formula	symmetry	case	expt.	method	remark	volume per atom [Å³/atom]
GeSi2C2Sn	No. 8	-1.5% equibiaxial strain in (100)	-	DFT-PBEsol	-	14.8
Ga5AlP6	No. 156	-1% equibiaxial strain in (0001)	-	GFN1-xTB (tight binding)	-	22.0
anatase-type ZrO2	No. 141	+1% equibiaxial strain in (001)	unstrained ZrO2 (P21/c): volume = 11.73 Å³/atom (298 K, diffraction)	rigid-ion Morse (force field)	-	14.4
ordered Ge0.25Si0.75O2	No. 65	+0.8% equibiaxial strain in (001)	-	TPSS	-	8.4
ordered MgS0.5Te0.5	No. 123	at 2 GPa	-	DFT-PBEsol	-	21.2
HfO2	Pca21	-1.5% biaxial strain in the (001) plane	unstrained HfO2 (P21/c): volume = 11.53 Å³/atom (diffraction)	DFT (LDA)	-	10.4
NiAs-type MnN	No. 194	-	-	PET-OMat-S (machine-learned potential)	not the ground state	8.4
β-quartz SiO2	-	-	volume = 13.23 Å³/atom (diffraction)	PBE+D3(BJ)	-	13.8
Ti2Nb3VN6	Cm	-	-	DFT-PBE	-	10.1
Si	I-43m	+2.4% uniaxial strain along [001]	unstrained Si (Fd-3m): volume = 20.02 Å³/atom (298 K, diffraction)	DFT-PBE	-	22.7
TiCoSi4	No. 38	-	-	DFT-PBEsol	-	12.7
Hf3V2N5	No. 166	-	-	MACE-MPA-0 (machine-learned potential)	-	10.5
Hf2SnSiO8	No. 119	+1.5% equibiaxial strain in (100)	-	DFT-r2SCAN	-	12.1
Al8C4S3O	R3m	+0.5% biaxial strain in the (0001) plane	-	DFT-PBEsol	-	15.0
MoPtS4	No. 187	+1.6% axial strain in the [11-20] direction	-	PBE+D3(BJ)	-	18.0
TaVS5	Pm	at 9 GPa	-	DFT-PBEsol	-	16.3
HAlO2	No. 31	-	volume = 7.05 Å³/atom (diffraction)	MACE-MPA-0 (machine-learned potential)	-	7.3
ordered Si0.5Ge0.5	No. 156	at 4 GPa	-	DFT-PBE	-	21.0
TaWS4	No. 187	-0.5% equibiaxial strain in (0001)	-	PBE+D3(BJ)	-	17.9
ilmenite-type CdSnO3	-	-	-	DFT-PBEsol	-	12.9
SmPd2Ga2	No. 139	-0.8% axial strain in the [100] direction	unstrained SmPd2Ga2 (I4/mmm): volume = 18.52 Å³/atom (298 K, diffraction)	DFT-PBE	-	19.6
4H-SiC	No. 186	+0.75% equibiaxial strain in (0001)	unstrained SiC (R3m): volume = 10.35 Å³/atom (diffraction)	PET-OMat-S (machine-learned potential)	-	10.6
LaAgZnAs2	P3m1	-	-	DFT-PBE	-	23.2
SiGe7	Cm	+1% biaxial strain in the (010) plane	-	DFT-r2SCAN	-	22.8
Ti3NbO8	No. 10	-3% equibiaxial strain in (100)	-	DFT-PBE	-	10.7
ordered Sn0.875Si0.125	No. 156	-	-	GFN1-xTB (tight binding)	-	32.5
NaLi2Bi3S6	No. 12	+1.5% equibiaxial strain in (010)	-	PBE+D4	-	22.4
MnFeAgGe	No. 216	-	-	DFT-PBEsol	-	13.6
TaWCo6	No. 187	+2.4% axial strain in the [11-20] direction	-	EAM (force field)	-	12.2
ReMoO6	No. 25	-1.5% axial strain in the [010] direction	-	DFT-PBEsol	-	13.4
V2CN	P4/mmm	-0.8% biaxial strain in the (110) plane	-	DFT-r2SCAN	-	8.7
AlBSb2	No. 156	-	-	PBE+D3	-	23.9